Calculated properties

seifertite (silicon(IV) oxide) (space group Pbcn, #60) by PBEsol => calculated E_g (direct) 5.650 eV; vs experiment: SiO2 (P42/mnm): optical gap = 8.75 eV (single crystal, 290 K, optical absorption threshold)
B-phase vanadium(IV) oxide by RPBE => total magnetic moment per atom 0.33 μB per atom
GeCr2SiTe6 (space group R3) by revPBE => hole conductivity effective mass (directional harmonic mean) 0.777 m₀, largest local magnetic moment (spin contribution) 2.922 Bohr magnetons
CsRbGe2Cl6 (space group Pm), -0.8% uniaxial strain along [100] by revPBE+D3(BJ) (remark: doubtful) => hole conductivity effective mass (directional harmonic mean) 2.086 m₀
Ni3Cu4 (space group I4/mmm) by SCAN => total magnetic moment per atom 0.16 μB per atom
γ-titanium monoaluminide (space group P4/mmm, #123) by r2SCAN => volume 16.0 Å^3/atom
orthorhombic KO₃Cl (space group Pnma, #62), sheared by +4.5% between the [001] and [100] axes by HSE06@PBE (remark: doubtful: the step to a band edge, which was taken from another method's bands, may not hold here) => calculated bandgap energy 7.39 eV; vs experiment: unstrained KO3Cl (P21/m): band gap = 8.0 eV (reflection and photoemission yield spectra)
cubic BaTaO₃ (space group Pm3̄m, #221) by r2SCAN+rVV10 => density of electronic states g(E) within roughly 0.2 eV on either side of the Fermi level 0.230 states/eV per atom
rhombohedral Mn₂ZrTiO₆ (space group R3, #146) by HSE06 => calculated E_g (direct) 3.509 eV, largest local magnetic moment (spin contribution) 4.545 Bohr magnetons
Ga6N5P (space group P-6m2) by PBE+D3(BJ) => volume 16.8 Å^3/atom
Al2CS (space group P3m1) by HSE06 => calculated bandgap energy 2.50 eV
tetragonal SrCaGa₂H₂F₈ (space group I4/mmm, #139), (100) biaxial strain, ε = +2% by PBEsol (remark: doubtful) => elastic strain energy 4.006 meV/atom
orthorhombic IrNi₅Cu₂Al₈ (space group Cmmm, #65), (001) biaxial strain, ε = +2% by PBEsol => longest Cu–X distance (X = first-shell neighbor) 2.568 Å, out-of-plane strain normal to (001) -1.439 %
wurtzite ZnSe (space group P63mc), -1% biaxial strain in the (0001) plane by optB88-vdW => elastic strain energy 1.544 meV/atom, ⟨σ_∥⟩ (tension positive) -1.153 GPa
Zn2SSe (space group P3m1) by HSE06@PBE => calculated bandgap energy 2.52 eV
orthorhombic ferric niobate (FeNbO₄) (space group Cmmm, #65), FM by PBEsol => total magnetic moment per atom 0.81 μB per atom
monoclinic AgV₂F₇ (space group C2/c, #15) by r2SCAN => total magnetic moment per atom 0.40 μB per atom
Mg2ZnO3 (space group P-3m1), -2.4% biaxial strain in the (0001) plane by r2SCAN => elastic strain energy 14.77 meV/atom, ⟨σ_∥⟩ (tension positive) -10.47 GPa
rhombohedral Ti₃V₂N₅ (space group R3̄m, #166) by PET-OMAD-S (machine-learned potential) => bulk modulus K 273 GPa
BaPbZr2O6 (space group Pmm2), +1% uniaxial strain along [001] by PBE0@PBE => calculated E_g (direct) 5.773 eV
trigonal ZrMoCN (space group P3m1, #156) by PBEsol => volume 11.3 Å^3/atom
rhombohedral Ga₂PSb (space group R3̄m, #166), lattice parameters set to In₂PSb values by PBEsol => mean nearest-neighbour distance 2.778 Å, ⟨d⟩ from the Ga site to its 6 NNs 2.899 Å
cubic SnSi₂ (space group Fm3̄m, #225) by PBEsol => volume 22.6 Å^3/atom
cubic HfOs (space group Pm3̄m, #221) by PBEsol => volume 16.7 Å^3/atom; vs experiment: volume = 16.99 Å³/atom (diffraction)